{"compound": "tetragonal AgAl4Ni", "space_group": "P4/mmm, no. 123", "method": "MACE-MPA-0 (machine-learned potential)", "cell volume per atom [Å³ per atom]": 17}
{"compound": "tetragonal In2NaRbSi2", "space_group": "P4mm, no. 99", "method": "PET-OMat-S (machine-learned potential)", "cell volume per atom [Å³ per atom]": 30}
{"compound": "Ti3Ir2NiAl3", "space_group": "P-62m", "system": "+4.5% biaxial strain in the (0001) plane", "method": "BEEF-vdW", "cell volume per atom [Å³ per atom]": 16}
{"compound": "hexagonal AlNTiV", "space_group": "P-6m2, no. 187", "method": "DFT-r2SCAN", "cell volume per atom [Å³ per atom]": 12}
{"compound": "tetragonal dipotassium monoxide", "space_group": "P42/mnm, no. 136", "method": "DFT-PBEsol", "cell volume per atom [Å³ per atom]": 25, "measured": "K2O (Fm-3m): volume 22.22 Å³/atom (diffraction)"}
{"compound": "monoclinic nickel tungsten oxide", "space_group": "P2/c, no. 13", "method": "DFT-PBEsol", "remark": "not the ground state", "cell volume per atom [Å³ per atom]": 10, "measured": "volume 10.65 Å³/atom (diffraction)"}
{"compound": "rhombohedral MgO6Pt2Zn", "space_group": "R3, no. 146", "method": "DFT-PBEsol", "cell volume per atom [Å³ per atom]": 11}
{"compound": "tetragonal AsB2P", "space_group": "P-4m2, no. 115", "system": "16 GPa", "method": "DFT-r2SCAN", "cell volume per atom [Å³ per atom]": 12}
{"compound": "rhombohedral Sc2SeTe", "space_group": "R-3m, no. 166", "method": "DFT-r2SCAN", "cell volume per atom [Å³ per atom]": 23}
{"compound": "ZnInGaSe3Te", "space_group": "P1", "method": "DFT-PBEsol", "cell volume per atom [Å³ per atom]": 27}
{"compound": "TiTaZnC", "space_group": "R3m", "method": "DFT-PBEsol", "cell volume per atom [Å³ per atom]": 14}
{"compound": "monoclinic Ga2S3", "space_group": "Cc", "system": "-0.5% uniaxial strain along [010]", "method": "DFT-HSE06", "cell volume per atom [Å³ per atom]": 22, "measured": "unstrained Ga2S3 (Cc): volume 21.34 Å³/atom (294 K, diffraction)"}